Calculated properties

Crystal  Space group  System  experimental value  Functional  Result
Sn  P63/mmc  -  Sn (I41/amd): volume 27.05 Å³/atom (diffraction)  MACE-MPA-0 (machine-learned potential)  volume per atom 35.7 Å³/atom
TaWCo6  P-6m2  +2% biaxial strain in the (10-10) plane  -  PBE  density of states within about 0.2 eV of the Fermi energy 0.786 states/eV per atom; spin polarization near the Fermi level -5.42 %; largest atomic spin magnetic moment 0.529 μB; avg. in-plane stress (+ = tension) 8.720 GPa